Simulation summary

Formula, Space group, Case, Functional, Remark, Average volume per atom [Å³ per atom], experimental value
LaZn5, P6/mmm, -, PBEsol, -, 17.4, "volume = 18.36 Å³/atom (296 K, diffraction)"
cubic perovskite lithium barium fluoride, -, -, SevenNet-0 (machine-learned potential), -, 13.4, -
CoPdGeSi, Pm, -, PET-OMat-S (machine-learned potential), -, 14.0, -
ScAlIn2O6, R3, +2.4% biaxial strain in the (10-10) plane, r2SCAN, -, 11.6, -
vanadium pentoxide (V2O5), I4/mmm, -, PBE, -, 15.6, "V2O5 (Pmmn): volume = 12.80 Å³/atom (292 K, diffraction)"
Cr3P, I-4, +1.5% biaxial strain in the (001) plane, PBE, doubtful, 11.8, -
anti-Ruddlesden-Popper Ca4Sb2O, -, -1% biaxial strain in the (001) plane, PBE+D4, -, 25.1, unstrained Ca4Sb2O (I4/mmm): volume = 25.53 Å³/atom (diffraction)
VSeTe, P-6m2, -, PBE+D3(BJ), -, 21.3, -
GaN5O14, I-4, -, rev-vdW-DF2, -, 12.5, "GaN5O14 (C2): volume = 12.78 Å³/atom (173 K, diffraction)"
ordered Hf0.75Zr0.25C, R-3m, -0.75% uniaxial strain along [0001], PBE, -, 12.7, -
rock-salt HgTe, Fm-3m, -, PET-OMAD-S (machine-learned potential), -, 27.0, HgTe (F-43m): volume = 34.01 Å³/atom (diffraction)
Ag2InGaTe4, Ama2, -, PBE, -, 33.6, -
SnWO5, Pmc21, +1.6% biaxial strain in the (100) plane, MACE-MPA-0 (machine-learned potential), doubtful: it relaxed to a cell whose proportions differ from the given one's by over 8%, 20.4, -
CoWP, Pnma, -, PBEsol, -, 11.9, -
Ga4AlN5, C2/m, -, PBE, -, 9.5, -
Ta2NbN3, P-6, -, vdW-DF2, -, 12.3, -